First-principles data

Formula	Space group	Case	Method	Linewidth of each of the two Ce(III) emission sub-bands at room temperature [meV]
SrAlSiN3	Cc	-	a calculation of Ce³⁺'s light (r²SCAN+U ΔSCF and a learned potential's force constants)	234
Sr₃Ga₃SbSi₂O₁₄	#150	-	a calculation of Ce³⁺'s light (r²SCAN+U ΔSCF and a learned potential's force constants)	249
BaSrMgSi₂O₇	#4	-	a calculation of Ce³⁺'s light (r²SCAN+U ΔSCF and a learned potential's force constants)	165
LaOBr	#129	-	a calculation of Ce³⁺'s light (r²SCAN+U ΔSCF and a learned potential's force constants)	248
LaLuO₃	#62	-	a calculation of Ce³⁺'s light (PBEsol ΔSCF and a learned potential's force constants)	268
Y₂Si₄CN₆	#14	site: Y1	a calculation of Ce³⁺'s light (r²SCAN+U ΔSCF and a learned potential's force constants)	322
LiSrGaN₂	#12	site: Sr2	a calculation of Ce³⁺'s light (r²SCAN+U ΔSCF and a learned potential's force constants)	223